First-principles data

HSE06 hybrid DFT run on BaIn₂Te₄ (I422, no. 97) finished: calculated smallest direct gap = 1.968 eV
DFT (PBEsol) run on Mg₂CuInS₄ (I4̄2m, no. 121), (100) surface plane, slab thickness = 5.6 Å finished: calculated smallest direct gap = 1.343 eV
HSEsol run on Mo₂SSe₂Te (C2/m, no. 12), two-dimensional crystal, 1 layer thick finished: calculated smallest direct gap = 2.002 eV
HSE06 hybrid DFT run on Rb₂HOBr (P2₁/m, no. 11), (010) surface plane, slab thickness = 4.4 Å finished: calculated smallest direct gap = 4.503 eV
r2SCAN meta-GGA run on PdAgO₂ (C2/m, no. 12), (100) surface plane, slab thickness = 5.7 Å finished: calculated smallest direct gap = 0.681 eV
HISS run on Bi₂O₂Se (C2/c, no. 15) finished: calculated smallest direct gap = 2.427 eV
HSE06 hybrid DFT run on CaNiO₃ (R3̄c, no. 167), (112̄0) surface plane, slab thickness = 10.6 Å finished: calculated smallest direct gap = 0.874 eV
DFT (PBEsol) run on KLiS (P4/nmm), (100) surface, 12.8 Å film finished: calculated smallest direct gap = 2.634 eV
HSE06 hybrid DFT run on Cd₄HgSSe₄ (Imm2, no. 44) finished: calculated smallest direct gap = 1.184 eV
HSEsol run on Sn₃GeS₄Se₄ (Pm, no. 6) finished: calculated smallest direct gap = 1.239 eV
HSE06@PBE run on Ge₂Sb₂Se₅ (P3̄m1, no. 164) finished: calculated smallest direct gap = 0.454 eV
GAM run on LiInI₄O₁₂ (P1̄, no. 2) finished: calculated smallest direct gap = 3.532 eV [experimental value: band gap 4.27 eV (optical diffuse reflectance)]
DFT-LDA run on Sb2AsS2 (C2/m) (remark: doubtful: the gap is so narrow that the bands may be crossed or inverted) finished: calculated smallest direct gap = 0.269 eV
HSE06 hybrid DFT run on Lu2O2Se (P63/mmc), (11-20) surface, 3.7 Å film finished: calculated smallest direct gap = 3.646 eV
rMS-RPBEl run on CuAlSe2 (R3m), (11-20) surface, 11.9 Å film finished: calculated smallest direct gap = 1.009 eV [experimental value: bulk CuAlSe2 (I-42d): band gap 2.5 eV (optical absorption and thermoreflectance)]
HSE06 hybrid DFT run on YPdAs (Pnma), (100) surface, 10.4 Å film finished: calculated smallest direct gap = 0.164 eV
MS0 run on BaSrTe₂ (P4/mmm, no. 123), (110) surface plane, slab thickness = 17.0 Å finished: calculated smallest direct gap = 2.220 eV
HSE12s+SOC run on FeC₆Sn₂N₆ (P3̄, no. 147) finished: calculated smallest direct gap = 5.041 eV, directionally averaged hole effective mass (harmonic mean) = 2.027 m0
r²SCAN+rVV10 run on GaNbO₄ (I4₁md, no. 109), (110) surface plane, slab thickness = 4.6 Å finished: calculated smallest direct gap = 3.953 eV
HSE06 hybrid DFT run on Al₅P₂As₃ (C2, no. 5), (100) surface plane, slab thickness = 17.7 Å finished: calculated smallest direct gap = 1.167 eV
DFT-LDA run on Ga₂Al₅N₇ (C2/m, no. 12) finished: calculated smallest direct gap = 3.066 eV
r²SCAN+SOC run on RbMnO₄ (Pnma, no. 62), (001) surface plane, slab thickness = 7.6 Å finished: calculated smallest direct gap = 2.600 eV
HSE06 hybrid DFT run on CsAcSSe (R3m), (11-20) surface, 8.9 Å film finished: calculated smallest direct gap = 3.148 eV
HSE06 hybrid DFT run on Li₂O, slab cut parallel to the (311) plane, slab thickness of about 14 Å finished: calculated smallest direct gap = 4.147 eV